First-principles data

According to GGA-PBEsol, W4ZrN5 (I4/m) (at 3 GPa) has a density of states within about 0.2 eV of the Fermi level of 0.350 states/eV per atom.
Experiment gives BN (hexagonal, P63/mmc) a highest zone-centre phonon of 1370 cm⁻¹ (Lorentz oscillator parameters from literature infrared data). According to PBE+D3(BJ), w-BN (remark: without LO-TO splitting) has a top optical phonon of 1121 cm⁻¹.
According to PET-MAD-S 1.6+D3(BJ) (machine-learned potential), NaLiHfMoO6 (R3, no. 146) (remark: without LO-TO splitting) has a top optical phonon of 890 cm⁻¹.
According to revPBE, TiBiAl2O6 (titanium bismuth aluminum oxide) (R3, no. 146) has a largest spin moment on one atom of 0.751 μB.
At the LDA level, ordered Sn0.5Ge0.5 (P63mc, no. 186) (remark: without LO-TO splitting) shows a top optical phonon of 240 cm⁻¹.
According to r2SCAN+D3(BJ), ordered AlTe0.5Se0.375S0.125 (P3m1, no. 156) (-2.4% (0001) biaxial strain) has a lattice constant a of 3.797 Å, a lattice constant c of 34.02 Å, a density of 3.892 g/cm³, a mean distance to the nearest neighbour of 2.509 Å, a shortest distance from Te to its first shell of neighbours of 2.599 Å and a longest distance from Te to its first shell of neighbours of 2.600 Å.
According to PET-MAD-S 1.6 (machine-learned potential), Nb2Mo2CP3 (P3m1, no. 156) (remark: without LO-TO splitting) has a top optical phonon of 514 cm⁻¹.
According to SCAN, intermetallic Ag9InSn2 (P2, no. 3) has a volume of 18.5 Å³ per atom.
According to GGA-PBE, Al4P3As (Amm2) has a static permittivity of 10.7.
According to MACE-MPA-0 (machine-learned potential), InAl2Sb3 (indium aluminum antimonide) (Cm, no. 8) has an energy of formation of -0.15 eV per atom.
At the RPBE level, rock-salt InN (Fm-3m) (remark: doubtful) shows a density of states within about 0.2 eV of the Fermi level of 0.018 states/eV per atom.
When RbBe2BO3F2 (R32) is measured, the optical gap is 7.75 eV (UV absorption edge). At the r²SCAN level, RbBe2BO3F2 (R32) shows a computed band gap of 6.76 eV.
At the r²SCAN level, NaZnCO3F (P-6m2, no. 187) (2 GPa) shows a volume of 10.9 Å³ per atom.
At the PET-OMAD-S (machine-learned potential) level, PtNiSi2 (platinum nickel silicide) (Pmn21, no. 31) (under uniaxial strain of +3% in the [010] direction) shows a volume of 13.5 Å³ per atom.
At the LDA level, LaZnSb2 (lanthanum zinc antimonide) (P4/nmm, no. 129) shows a density of states within about 0.2 eV of the Fermi level of 0.407 states/eV per atom.
At the WC level, Ga5AlN6 (gallium aluminum nitride) (P31m, no. 157) (+3% (0001) biaxial strain) shows a computed band gap of 1.87 eV.
In the lab, unstrained KF (Fm-3m) shows a volume of 19.11 Å³/atom (diffraction). According to r2SCAN+D3(BJ)-ATM, KF (potassium fluoride) (Fm-3m, no. 225) (under uniaxial strain of -2% in the [001] direction) has a volume of 18.3 Å³ per atom.
As measured, WP2 (Cmc21) has a = 3.165, b = 11.16, c = 4.973 Å (diffraction, on the paper's own axes). As measured, unstrained WP2 (MoP2 type, Cmc21) has a density of 9.17 g/cm³. According to GGA-PBE, β-WP2 (-1% (100) biaxial strain) has a lattice constant a of 3.210 Å, a lattice constant b of 11.10 Å, a lattice constant c of 4.952 Å, a density of 9.252 g/cm³, a mean distance to the nearest neighbour of 2.264 Å and a shortest distance from P to its first shell of neighbours of 2.155 Å.
Experiment gives unstrained CuSe2 (Pnnm) a volume of 20.40 Å³/atom (diffraction). According to GGA-PBEsol, marcasite-type CuSe2 (+1.6% (001) biaxial strain) has a volume of 19.1 Å³ per atom.
As measured, CuAl (body-centered orthorhombic) has a band gap of 0 eV (metallic, no gap). According to r²SCAN, intermetallic CuAl (Pm-3m, no. 221) has a computed band gap of 0.00 eV.
According to GGA-PBE, ordered Ta0.5Nb0.5N (Pmm2, no. 25) has a volume of 10.9 Å³ per atom.
According to GGA-PBE, Hf5TaN6 (Amm2) (+1.6% biaxial strain in the (001) plane, other dimensions held) has a density of states within about 0.4 eV of the Fermi level of 0.300 states/eV per atom and a mean in-plane stress, positive in tension of 9.986 GPa.
According to GGA-PBE, ordered Ta0.25Nb0.75N (Pmm2, no. 25) (uniaxially strained by +3% along [010], zero transverse strain) has a computed smallest direct gap of 0.464 eV.
According to rigid-ion Morse (force field), ordered Zr0.5Ti0.5O2 (Cm, no. 8) (+1.2% (010) biaxial strain) has a volume of 13.9 Å³ per atom.